{"formula": "ScTaO4", "sg": "P2/m", "xc": "r²SCAN+D3(BJ)", "remark": "doubtful", "hole conductivity effective mass (directional harmonic mean) [m₀]": 2.341}
{"formula": "Al3B2P4As", "sg": "Cm, monoclinic", "xc": "r²SCAN+D3(BJ)", "remark": "doubtful", "hole conductivity effective mass (directional harmonic mean) [m₀]": 0.338}
{"formula": "ZnSr2TeO6", "sg": "C2/m, monoclinic", "xc": "AM05", "computed maximum gap around the Fermi energy [eV]": 1.748, "computed ε(lowest unoccupied) − ε(highest occupied) [eV]": 1.748, "expt.": "band gap = 4.14 eV (powder, 298 K, diffuse reflectance)"}
{"formula": "Cd2Si2AsP3", "sg": "C2", "xc": "r²SCAN+D4", "remark": "doubtful: it includes the strain energy of another functional's geometry", "alloy formation enthalpy from the I-42d parent compounds CdSiP2 and CdSiAs2 [meV/atom]": 3.358}
{"formula": "AgBaF5(010)", "sg": "P-1, triclinic", "case": "13.5 Å slab", "xc": "r2SCAN", "surface energy per unit area [J/m2]": 0.5}
{"formula": "FrScSe2", "sg": "P63/mmc", "case": "Cs substituting for Fr, 1 in 8", "xc": "HSE06", "computed maximum gap around the Fermi energy [eV]": 2.249, "computed ε(lowest unoccupied) − ε(highest occupied) [eV]": 2.249}
{"formula": "ScZr8", "case": "(001) film, about 9 Å thick, with Hf for the outermost Sc", "xc": "HSE06", "remark": "doubtful: this k-mesh is coarse for a metal", "E_vac − E_F [eV]": 3.8}
{"formula": "zirconium tetrafluoride", "sg": "I41/amd, tetragonal", "case": "Hf_Zr center, substitution level 1/8", "xc": "HSE06", "unit-cell edge length a [Å]": 6.521, "unit-cell parameter c [Å]": 5.781, "⟨d⟩ from the doped site to its 8 NNs [Å]": 2.115, "atomic volume change ΔΩ/Ω_0 [%]": -0.086}